With r2SCAN, we obtain for Zn2Ti3Ta2O13 (P-1) a net magnetic moment μ of 0.0 μ_B/atom.

Calculations on TiWN2 (Imm2) with r2SCAN yield a net magnetic moment μ of 0.0 μ_B/atom.

With r2SCAN, we obtain for Mg5Pt2 (Ibam) a net magnetic moment μ of 0.0 μ_B/atom.

With a hybrid's calculation of manganese's light (HSE06 ΔSCF on r²SCAN+U's structure, scaled to measurement), we obtain for Ca6GeO8 (Fm-3m) a photon energy of Mn(II) emission of 1.99 eV.